DFT results

Crystal, Symmetry, System, Theory, Volume per atom [Å³ per atom], measured
antiperovskite Ca3SnO, Pm-3m, P = 1 GPa, r2SCAN+D3(BJ), 21.7, Ca3SnO (Pm-3m) at ambient pressure: volume 22.59 Å³/atom (diffraction)
FeCo3Ni3, Cm, -, EAM (force field), 11.1, -